BEEF-vdW run on cubic TiRh₃ (Pm3̄m), uniaxially strained by +1.5% along [111] finished: V/N = 14.5 Å³/atom [lab value: unstrained TiRh3 (Pm-3m): volume 13.96 Å³/atom (diffraction)]
r²SCAN+D3(BJ)-ATM run on trigonal LaLi₂InO₄ (P3̄m1) finished: V/N = 15.6 Å³/atom
HSE12s+SOC run on hexagonal Zr₃NiCu₂Al₃ (P6̄2m) finished: V/N = 16.3 Å³/atom
DFT (LDA) run on L12 Pt3In (Pm-3m) finished: V/N = 15.7 Å³/atom [lab value: volume 15.86 Å³/atom (diffraction)]
DFT-r2SCAN run on BaSr3O4 (Pm-3m) finished: V/N = 18.3 Å³/atom
DFT (LDA) run on tetragonal Ga₄NPAs₂ (P4̄2m) finished: V/N = 18.4 Å³/atom
PET-OMAD-S (machine-learned potential) run on α-bismuth triborate (C2) finished: V/N = 11.6 Å³/atom [lab value: volume 11.13 Å³/atom (diffraction)]
DFT-r2SCAN run on tetragonal BeHgPb₂As₄ (I4̄2m) finished: V/N = 26.5 Å³/atom
HSE12s run on In2B2P3As (P-4m2) finished: V/N = 18.2 Å³/atom
DFT (LDA) run on orthorhombic Ga₄As₃P (Amm2) finished: V/N = 22.9 Å³/atom
N12 run on orthorhombic SrZnInGa₂ (Imm2) finished: V/N = 21.7 Å³/atom
WC run on cubic Ba₂ZrPbO₆ (Fm3̄m), uniaxially strained by -1% along [111] finished: V/N = 15.0 Å³/atom
MACE-MPA-0+D3(BJ) (machine-learned potential) run on tetragonal CsRbGeBr₄ (I4mm), under biaxial strain of -2% in the (110) plane finished: V/N = 37.2 Å³/atom
DFT-r2SCAN run on triclinic CaC₂N₂SeS (P1̄) (remark: doubtful: it relaxed to a cell whose proportions differ from the given one's by over 8%) finished: V/N = 18.2 Å³/atom
MS-PBEl run on tetragonal Pb₄S₂SeTe (P4mm), uniaxially strained by +3% along [100] finished: V/N = 30.4 Å³/atom
DFT-PBEsol run on tetragonal Mg₃ZnO₄ (P4/mmm) finished: V/N = 9.5 Å³/atom
DFT-r2SCAN run on rhombohedral Ba₂AuP (R3m) finished: V/N = 36.9 Å³/atom
PBEsol+D3(BJ) run on tetragonal BaLaS₂F (P4/nmm) finished: V/N = 24.5 Å³/atom
rMS-RPBEl run on cubic lead fluoride (PbF₂) (Fm3̄m) finished: V/N = 18.2 Å³/atom [lab value: volume 17.38 Å³/atom (diffraction)]
PET-OMat-S (machine-learned potential) run on monoclinic Sn₇Ge (Cm) finished: V/N = 35.1 Å³/atom
DFT (LDA) run on orthorhombic aluminum niobate (AlNbO₄) (Cmmm) finished: V/N = 10.1 Å³/atom
DFT-HSE06 run on trigonal Zn₃CdAs₈ (P3̄m1) finished: V/N = 20.1 Å³/atom
DFT-r2SCAN run on Ca3STe2 (I4/mmm) finished: V/N = 29.6 Å³/atom
DFT-PBEsol run on tetragonal Ti₄RhPd (P4/mmm), under biaxial strain of -3% in the (001) plane finished: V/N = 15.0 Å³/atom